First-principles data

PBEsol run on rocksalt sodium bromide, (110) surface, film thickness 8.4 Å finished: surface energy = 0.29 J/m² [measured: NaBr (Fm-3m): surface energy 0.178 J/m² ((001) face, extrapolated to 0 K, cleavage or contact angle)]
r2SCAN run on zincblende indium monoantimonide (space group F-43m, no. 216), (110) surface, film thickness 13.7 Å finished: surface energy = 0.44 J/m²
LDA run on rhombohedral moly disulfide, two-dimensional crystal, 1-layer finished: electron affinity = 4.40 eV [measured: MoS2 (P63/mmc): electron affinity 4 eV]
RPBE run on cubic cobalt metal (space group Fm-3m, no. 225), (111) surface, film thickness 6.1 Å finished: density of states within about 0.2 eV of the Fermi level = 1.273 states/eV per atom, spin polarisation near the Fermi level = -76.95 %, largest spin moment on one atom = 1.844 μB
PET-OMAD-S (machine-learned potential) run on monoclinic ordered Ta0.5Nb0.5Al3 (space group C2/m, no. 12), neutral point defect V_Al (next to 8 Al, 2 Nb and 2 Ta), 24-atom simulation cell, with respect to the elemental phases finished: defect formation energy = 1.98 eV
PBEsol run on Ca2HfRuO6 (space group I4/m) finished: density = 6.309 g/cm³, mean distance to the nearest neighbour = 2.068 Å, lattice constant a = 5.483 Å, lattice constant c = 7.980 Å, mean distance from Ca to its 12 nearest neighbours = 2.786 Å
PET-OMAD-S (machine-learned potential) run on AlInGa2S6 (space group R3) finished: transverse speed of sound in a polycrystal = 2.762 km/s, elastic Debye temperature = 347.5 K
AM05 run on VNbCN (space group P3m1), (11-20) surface, 8.7 Å film finished: work function = 3.40 eV
PBE run on 3R-copper indium oxide, (10-10) surface, film thickness 4.8 Å finished: work function = 5.32 eV
PBEsol run on orthorhombic TiAl2 (space group Cmcm, no. 63) finished: energy of formation = -0.35 eV per atom
r2SCAN run on trigonal Ge5Si2C (space group P3m1, no. 156), (11-20) surface, film thickness 5.6 Å finished: work function = 4.87 eV
LDA run on tetragonal Si2GeC (space group P-4m2, no. 115) finished: volume = 14.6 Å³ per atom
PBE run on GaAlO3 (space group R3c), (11-20) surface, 7.4 Å film finished: electron affinity = 4.86 eV
r2SCAN run on spinel magnesium chromite, neutral point defect Mg_Cr, 28-atom simulation cell, with respect to the elemental phases (remark: not the ground state) finished: defect formation energy = -0.34 eV
WC run on Pt6ZnSn (space group P4/mmm), Ga substituting for Zn, 1 in 4 finished: density of states within about 0.4 eV of the Fermi level = 0.609 states/eV per atom
optB88-vdW run on brucite-type CdH2O2 finished: mean electron mass = 0.31 electron masses
PBEsol run on rhombohedral ordered Mg0.2Zn0.8Te (space group R3m, no. 160), (11-20) surface, film thickness 4.3 Å finished: ionization potential = 5.43 eV
PBEsol run on trigonal Ga2AlP2As (space group P3m1, no. 156), (11-20) surface, film thickness 3.9 Å finished: mean distance to the nearest neighbour = 2.311 Å, distance between the film's outermost nuclei = 2.633 Å, shortest distance between two atoms = 2.281 Å
r2SCAN+rVV10 run on MoRh (space group R-3m), Ni substituting for Rh, under -1% of biaxial strain in the (0001) plane ({111} on the underlying cubic axes), 1 in 16 finished: substitution energy = 0.51 eV
PET-OMat-S (machine-learned potential) run on Al2Cu (space group Cmcm), (010) surface, 11.7 Å film finished: surface energy = 1.09 J/m²
PET-OMat-S+D3(BJ) (machine-learned potential) run on zircon-type lutetium(III) phosphate finished: volume = 11.3 Å³ per atom [measured: volume 11.45 Å³/atom (diffraction)]
vdW-DF-C09 run on orthorhombic W2MoSi6 (space group C222, no. 21), (001) surface, film thickness 19.8 Å finished: work function = 4.23 eV
PBE run on chalcopyrite cadmium tin diphosphide finished: lattice constant a = 5.979 Å, lattice constant c = 11.72 Å, density = 4.646 g/cm³, mean distance to the nearest neighbour = 2.561 Å, mean distance from Cd to its 4 nearest neighbours = 2.594 Å [measured: a = 5.9, c = 11.518 Å (chalcopyrite, 298 K), density 4.853 g/cm³ (chalcopyrite, X-ray)]
r2SCAN run on trigonal Si5C (space group P3m1, no. 156) finished: density of states within about 0.2 eV of the Fermi level = 0.062 states/eV per atom
HSE03 run on orthorhombic perovskite lanthanum scandium oxide, point defect Ti_Sc, x_Ti = 25% finished: calculated widest gap near the Fermi level = 3.219 eV, calculated gap between filled and empty levels = 1.796 eV, net spin moment of the cell = 1 μB, largest spin moment on one atom = 0.804 μB [measured: undoped LaScO3 (Pnma): band gap 6.0 eV (onset of optical conductivity)]
r2SCAN+rVV10 run on NbMoS4 (space group P-6m2) finished: density of states within about 0.4 eV of the Fermi level = 0.351 states/eV per atom
MACE-MPA-0 (machine-learned potential) run on wurtzite CdS (space group P63mc), Te substituting for S, 1 in 24 finished: substitution energy = 0.60 eV
PBE run on α-cristobalite-like carbon dioxide finished: volume = 7.8 Å³ per atom [measured: CO2 (Pa-3): volume 14.82 Å³/atom (150 K, diffraction)]
r2SCAN run on orthorhombic PdNiGeSi (space group Pmm2, no. 25), (110) surface, film thickness 7.1 Å (remark: doubtful: it includes the strain energy of another functional's geometry) finished: surface energy = 0.80 J/m²
PBEsol run on fcc copper, neutral point defect H_i, 27-atom simulation cell, with respect to the elemental phases finished: defect formation energy = 0.32 eV
PBEsol run on GeIn2Te4, point defect Cl_Te (6-fold site) in a sheet, x_Cl = 6.25% finished: work function = 4.91 eV
PBEsol run on orthorhombic RhCo2 (space group Immm, no. 71) (remark: doubtful) finished: density of states within about 0.2 eV of the Fermi level = 1.321 states/eV per atom, spin polarisation near the Fermi level = -43.03 %